Calculated properties

Task: estimate the PET-OMAD-S+D3(BJ) (machine-learned potential) result for CuAu-ordered InGaSb2 (P-4m2).
Answer: bulk modulus 51 GPa

Task: estimate the PET-OMAD-S (machine-learned potential) result for ordered Ga$_{0.4}$Al$_{0.6}$P$_{0.8}$As$_{0.2}$ (#160).
Answer: bulk modulus 78 GPa

Task: estimate the PBE result for GeTe (#225) (at the lattice parameters of MnTe).
Answer: bulk modulus 73 GPa
In experiments on unstrained GeTe (R3m), the bulk modulus is 36.7 GPa (resonant ultrasound spectroscopy at room temperature).

Q: What does MACE-MPA-0 (machine-learned potential) give for beta-N$_4$Si$_3$ (#176) (initial structure: P63)?
A: The bulk modulus is 239 GPa.
In the lab, N4Si3 (P63/m) shows a bulk modulus of 220 GPa (β, ceramic, isotropic polycrystal).

Task: estimate the MACE-MPA-0 (machine-learned potential) result for Al$_2$O$_6$SnSr (#146).
Answer: bulk modulus 153 GPa

Q: What does MACE-MPA-0+D3(BJ) (machine-learned potential) give for GaLuO3 (R32)?
A: The bulk modulus is 185 GPa.

Task: estimate the rSCAN result for rock-salt CaO.
Answer: bulk modulus 119 GPa
In the lab, it shows a bulk modulus of 114 GPa (rocksalt, adiabatic).

Q: What does PET-OMat-S (machine-learned potential) give for ordered GaP$_{0.2}$As$_{0.8}$ (#160)?
A: The bulk modulus is 63 GPa.

Q: What does MACE-MPA-0 (machine-learned potential) give for HgLi$_4$PbRh$_2$ (#160)?
A: The bulk modulus is 66 GPa.

Task: estimate the PET-OMAD-S (machine-learned potential) result for ordered In$_{0.8}$Ga$_{0.2}$Bi (#119).
Answer: bulk modulus 36 GPa

Q: What does r2SCAN give for cubic HgTe (#216)?
A: The bulk modulus is 40 GPa.
Experimentally, it has a bulk modulus of 43 GPa (zincblende).

Task: estimate the PBE result for Cd$_2$Se$_3$Zn (#119).
Answer: bulk modulus 49 GPa

Q: What does PET-OMat-S (machine-learned potential) give for ordered Hf$_{0.5}$Zr$_{0.5}$N (#187)?
A: The bulk modulus is 237 GPa.

Q: What does PET-MAD-S 1.6 (machine-learned potential) give for GeSi$_{12}$Sn (#160)?
A: The bulk modulus is 81 GPa.

Q: What does PBE give for GaN (R-3m)?
A: The bulk modulus is 135 GPa.
Measurements on GaN (P63mc) find a bulk modulus of 180 GPa.

Q: What does LAK give for rock-salt TiC (Fm-3m)?
A: The bulk modulus is 258 GPa.
When it is measured, the bulk modulus is 242 GPa (rock-salt).

Task: estimate the PET-MAD-S 1.6 (machine-learned potential) result for lonsdaleite Ge.
Answer: bulk modulus 60 GPa
Measurements on Ge (diamond, Fd-3m) find a bulk modulus of 75 GPa (300 K).

Task: estimate the SevenNet-l3i5+D3(BJ) (machine-learned potential) result for MgSnO2 (I4mm).
Answer: bulk modulus 63 GPa

Task: estimate the PBEsol+D3 result for Mg2Zn3O5 (R3m).
Answer: bulk modulus 141 GPa

Q: What does SevenNet-l3i5+D3(BJ) (machine-learned potential) give for ordered Sr$_{0.5}$Ca$_{0.5}$HfO$_3$ (#44)?
A: The bulk modulus is 164 GPa.

Task: estimate the SevenNet-0 (machine-learned potential) result for B$_3$Ba$_3$CaF$_3$Mg$_2$O$_9$ (#146).
Answer: bulk modulus 74 GPa

Q: What does PET-MAD-S 1.6 (machine-learned potential) give for Cd$_2$Ge$_2$Y (#164)?
A: The bulk modulus is 65 GPa.

Q: What does PET-MAD-S 1.6 (machine-learned potential) give for ordered Y$_3$In$_{0.5}$Ga$_{0.5}$C (#225)?
A: The bulk modulus is 88 GPa.

Task: estimate the PBEsol result for NbSeF2 (P4/mmm).
Answer: bulk modulus 102 GPa

Q: What does PBEsol give for Ba2HgFeS4 (P4/mmm)?
A: The bulk modulus is 38 GPa.

Q: What does PBE give for antiperovskite BPbSc$_3$?
A: The bulk modulus is 79 GPa.

Task: estimate the PET-MAD-S 1.6 (machine-learned potential) result for ordered Sn$_{0.5}$Ge$_{0.1}$Si$_{0.4}$ (#160).
Answer: bulk modulus 55 GPa

Q: What does MACE-MPA-0 (machine-learned potential) give for KLiNb2O6 (R3)?
A: The bulk modulus is 50 GPa.

Q: What does vdW-DF-cx give for CdH$_2$SnSr (#156)?
A: The bulk modulus is 45 GPa.

Q: What does SevenNet-0 (machine-learned potential) give for ScGa3N4 (Pm-3m)?
A: The bulk modulus is 222 GPa.

Q: What does MACE-MPA-0 (machine-learned potential) give for Ba$_2$NbO$_6$Ti (#123)?
A: The bulk modulus is 158 GPa.

Q: What does PET-MAD-S 1.6 (machine-learned potential) give for Sn$_2$Te$_3$Zn (#164)?
A: The bulk modulus is 43 GPa.